| Crystal | Space group | System | observed | Method | Remark | Result |
|---|---|---|---|---|---|---|
| SnPt₄S₃Se₇ | P3m1, trigonal | -1.5% (0001) biaxial strain | - | HSE06+D3 | - | average volume per atom 21.1 Å³/atom |
| C₃₄H₅₄S₂ | P-1, triclinic | - | - | HISS | - | electron effective mass 3.80 mₑ |
| orthorhombic BeSiN₂ | Pna2₁, orthorhombic | - | - | DFT (PBEsol) | - | static dielectric constant κ 8.7 |
| C₁₀H₁₀Fe | P2₁/c, monoclinic | pressure: 4 GPa | - | HSE06+D3 | - | electron effective mass 2.61 mₑ |
| Ca₃OTe₂ | P-3m1, trigonal | - | - | SevenNet-0 (machine-learned potential) | without LO-TO splitting | maximum zone-center phonon frequency (no LO-TO splitting) 271 cm^-1 |
| TaSe₅ | Cmcm, orthorhombic | +0.5% (100) biaxial strain | - | HSE06+D3(BJ) | - | average volume per atom 23.2 Å³/atom |
| Hf9Cd3CN2 | P-3m1 | - | - | SevenNet-0 (machine-learned potential) | - | minimum optical phonon frequency ω_min at the Γ point (imaginary modes negative) 38.17 cm^-1 |
| FeIr₂Al₄ | P4/mmm, tetragonal | - | - | MACE-MPA-0 (machine-learned potential) | - | average volume per atom 14.4 Å³/atom |
| TiNi2Zn | P4/mmm | - | - | hybrid DFT (HSE06) | - | E_form -0.33 eV atom⁻¹ |
| LiVTe₂ | P-6m2, hexagonal | - | - | DFT (LDA) | doubtful: it includes the strain energy of another functional's geometry | E_form -0.41 eV atom⁻¹ |
| CuSiO3 | Pmma | -1.6% biaxial strain in the (001) plane | unstrained CuSiO3 (R-3): volume = 15.50 Å³/atom (diffraction) | r2SCAN+D3(BJ) | not the ground state | average volume per atom 11.1 Å³/atom |
| ordered Sn₀.₂₅Si₀.₇₅S₂ | C2, monoclinic | - | - | DFT (r2SCAN) | - | average volume per atom 24.0 Å³/atom |